DFT results

## CsCrNpS4 (P-1)
r²SCAN+rVV10 results
atomic volume: 27.2 Å^3/atom

## NbPtGa (P-6m2)
DFT (r2SCAN) results
atomic volume: 15.7 Å^3/atom

## Li2PmCoH8 (P-3m1)
DFT (r2SCAN) results
atomic volume: 8.1 Å^3/atom

## NbPdAs2 (Pnma)
DFT (r2SCAN) results
atomic volume: 16.8 Å^3/atom

## CrNi3Rh12 (P4/mmm)
DFT (r2SCAN) results
atomic volume: 13.2 Å^3/atom

## ordered ScSb0.5P0.5 (R-3m)
DFT (r2SCAN) results
atomic volume: 21.9 Å^3/atom

## Sc2IBr3 (C2/m)
r²SCAN+rVV10 results
atomic volume: 28.6 Å^3/atom

## Ni6ZnAl8 (R-3)
DFT (r2SCAN) results
atomic volume: 13.5 Å^3/atom

## InCrTe2 (R3m)
r²SCAN+rVV10 results
atomic volume: 27.2 Å^3/atom

## CaZnMn3Si5O15 (P-1)
r²SCAN+U results
atomic volume: 11.7 Å^3/atom

## C4H4O3N2 (P-1)
r²SCAN+rVV10 results
atomic volume: 8.6 Å^3/atom
observed: volume = 9.08 Å³/atom (150 K, diffraction)

## SrLaNpO6 (P-31c)
DFT (r2SCAN) results
atomic volume: 16.3 Å^3/atom

## NaZnIn(SO4)3 (R3c)
DFT (r2SCAN) results
atomic volume: 13.4 Å^3/atom

## Mg2Pd2In3 (C2/m)
DFT (r2SCAN) results
atomic volume: 20.3 Å^3/atom

## YPd2As2 (P4/nmm)
DFT (r2SCAN) results
atomic volume: 18.7 Å^3/atom

## Ra5SrSe6 (C2/m)
r²SCAN+rVV10 results
atomic volume: 37.9 Å^3/atom

## Ca2Zn3Al (Cm)
DFT (r2SCAN) results
atomic volume: 21.1 Å^3/atom

## C30H16N4 (P-1)
r²SCAN+rVV10 results
atomic volume: 9.8 Å^3/atom

## Cs2Ce2TiS6 (C2/m)
r²SCAN+rVV10 results
atomic volume: 30.5 Å^3/atom

## TiPd3Pt6 (P2_1/m)
DFT (r2SCAN) results
atomic volume: 15.1 Å^3/atom

## ordered Mg0.5Hg0.5S (Cm)
DFT (r2SCAN) results
atomic volume: 22.2 Å^3/atom

## Ba4PoSeI2 (P2/m)
r²SCAN+rVV10 results
atomic volume: 41.2 Å^3/atom

## TlPdInCl6 (P312)
r²SCAN+rVV10 results
atomic volume: 28.4 Å^3/atom

## LaYGa4 (P6/mmm)
DFT (r2SCAN) results
atomic volume: 22.3 Å^3/atom

## KNa2Tl3I6 (C2/m)
r²SCAN+rVV10 results
atomic volume: 39.1 Å^3/atom

## Ba6Ag5Zn (Cmmm)
DFT (r2SCAN) results
atomic volume: 34.0 Å^3/atom

## SrAu4Te (F-43m)
DFT (r2SCAN) results
atomic volume: 22.0 Å^3/atom

## BaCu2ZrSe4 (I222)
r²SCAN+rVV10 results
atomic volume: 26.5 Å^3/atom

## La4Mg3Ge (P4/mmm)
DFT (r2SCAN) results
atomic volume: 30.1 Å^3/atom

## Na2CdPaSe4 (P2/m)
r²SCAN+rVV10 results
atomic volume: 25.2 Å^3/atom

## Gd3BiSn4O14 (R-3m)
DFT (r2SCAN) results
atomic volume: 13.2 Å^3/atom

## Ba3P2 (Ia-3)
r²SCAN+rVV10 results
atomic volume: 42.0 Å^3/atom